| crystal | symmetry | system | observed | functional | remark | result |
|---|---|---|---|---|---|---|
| (11-20) rosiaite-type calcium metaantimonate surface | - | 10.5 Å film | bulk CaSb2O6 (layered structure, P-31m): band gap = 3.6 eV | HSE06@PBE | - | calculated band gap Eg 3.57 eV |
| AuSbS2 | P4mm, tetragonal | freestanding sheet, 2 layers | - | PBE+D3(BJ) | - | mean nearest-neighbour (NN) spacing 2.499 Å; vertical height h between the lowest and highest atoms 5.096 Å; average spacing between neighboring layers 3.803 Å |
| (110) pyrite-type zinc diselenide surface | - | 4.4 Å film | - | DFT (PBEsol) | - | electron affinity (EA) 4.30 eV |
| V2B3 | Cmcm, orthorhombic | point defect C(B) (site 3 of 3), 8.33% C | - | DFT (PBE) | - | DOS within ~0.4 eV of EF 0.439 states/eV per atom |
| Mg3Sn | P63/mmc, hexagonal | - | - | MACE-MPA-0 (machine-learned potential) | - | minimum optical phonon frequency ω_min at the Γ point (imaginary modes negative) 73.00 cm⁻¹ |
| (001) Na4OBr2 surface | I4/mmm, tetragonal | 21.8 Å film | - | HSE06@PBE | - | E_vac − E_VBM 5.42 eV |
| Sr2ZrTiO6 | I4/m, tetragonal | neutral point defect V(O) (site 2 of 2), 40-atom cell | - | DFT (PBEsol) | doubtful: the moment doesn't fit the electron count, so bands are partly filled on this k-mesh | total magnetic moment per cell 1.608 μB; maximum atom-resolved spin moment 0.114 μB |
| (100) ferroelectric orthorhombic zirconium dioxide surface | - | 10.6 Å film | bulk ZrO2 (monoclinic, P21/c): smallest direct gap = 5.3 eV (electron energy loss spectroscopy) | PBE0@PBE | - | calculated minimum direct band gap 6.392 eV |
| niobium oxide arsenate | P4/nmm, tetragonal | - | - | DFT (PBEsol) | - | calculated largest energy gap near the Fermi level 3.322 eV; calculated energy gap between occupied and unoccupied states 3.322 eV |
| GeBiSbSe4 | R3m, rhombohedral | - | - | rev-vdW-DF2 | - | calculated minimum direct band gap 0.313 eV |
| HgZnSeTe | R3m, rhombohedral | neutral point defect Te(Se), 28-atom cell | - | DFT (PBEsol) | - | calculated energy gap between occupied and unoccupied states 0.000 eV |
| HfZrSi2O8 | I-4m2, tetragonal | point defect Ga(Si) (site 2 of 2), 25% Ga | - | DFT (PBEsol) | - | unit-cell parameter a 6.618 Å; c-axis length 6.105 Å; mean dopant-site bond length (CN = 4) 1.812 Å; relative change in volume per atom 2.867 % |
| BiInAsSb | R3m, rhombohedral | neutral point defect As(In), 28-atom cell, from the pure elements | - | MACE-MPA-0 (machine-learned potential) | - | E_form -0.17 eV |
| SnO | Pnma | - | SnO (P4/nmm): band gap = 0.7 eV (indirect, optical absorption) | optB88-vdW | - | calculated band gap Eg 1.59 eV |
| W2S3Se | C2/m | - | - | optB88-vdW | - | calculated band gap Eg 0.85 eV |
| GaHg | P213, cubic | - | - | DFT (PBEsol) | - | DOS within ~0.2 eV of EF 0.443 states/eV per atom |
| boron nitride | - | point defect Se(N) in a sheet, 1 in 16 | - | DFT-LDA | - | total magnetic moment per cell 1 μB; maximum atom-resolved spin moment 0.245 μB |
| (010) oP10-iron tetraboride surface | - | 5.3 Å film | - | DFT (PBEsol) | doubtful | surface energy per unit area 4.06 J m-2 |
| Ta3NbTi2C6 | Pm, monoclinic | neutral point defect V(Ta) (site 1 of 3), 24-atom cell | - | vdW-DF-cx | - | DOS within ~0.4 eV of EF 0.254 states/eV per atom |
| (100) NbNiAl2 surface | I-4m2, tetragonal | 7.5 Å film | - | MACE-MPA-0 (machine-learned potential) | - | surface energy per unit area 1.67 J m-2 |
| diruthenium phosphide | Fm-3m, cubic | - | - | r²SCAN+rVV10 | - | DOS within ~0.2 eV of EF 1.231 states/eV per atom; average band velocity magnitude at EF 4.949 10⁵ m/s |
| (11-20) bismuth antimonide surface | R3m, rhombohedral | 11.2 Å film | - | LAK | - | E_vac − E_VBM 4.44 eV |
| 2H-tungsten ditelluride | - | freestanding sheet, 4 layers | - | DFT (r2SCAN) | - | electron affinity (EA) 3.72 eV |
| HfPtS4 | P2/m | sheet, 2 layers | - | PBE0@PBE | - | E_vac − E_VBM 6.92 eV |
| MnFePdSi | F-43m | - | - | DFT (r2SCAN) | - | magnetization M 1.25 Bohr magnetons per atom |
| Cd3SnTe4 | P4/mmm, tetragonal | point defect Bi(Sn), 1 in 4 | - | DFT (r2SCAN) | - | unit-cell parameter a 4.359 Å; c-axis length 12.33 Å; relative change in volume per atom 0.747 % |
| BiSb3Se6 | - | point defect Sn(Sb) (site 1 of 3) in a sheet, 1 in 6 | - | DFT (r2SCAN) | - | energy of substitution -0.07 eV |
| yttrium nitride | Fm-3m, cubic | - | band gap = 1.5 eV | DFT (PBEsol) | doubtful: the gap is so narrow that the bands may be crossed or inverted | calculated band gap Eg 0.02 eV |
| TaNb2N3 | R32, rhombohedral | - | - | DFT (r2SCAN) | - | E_f -1.37 eV atom⁻¹ |
| In2GaAlSb2As2 | Cm, monoclinic | - | - | DFT (PBEsol) | - | E_f -0.15 eV atom⁻¹ |
| AuIn4 | I4/mmm, tetragonal | neutral point defect V(Au), 25-atom cell | - | optB88-vdW | - | DOS within ~0.4 eV of EF 0.420 states/eV per atom |
| ZrMoN2 | P-6m2, hexagonal | neutral point defect C(i), 32-atom cell | - | DFT (PBE) | - | maximum host-atom displacement 0.839 Å |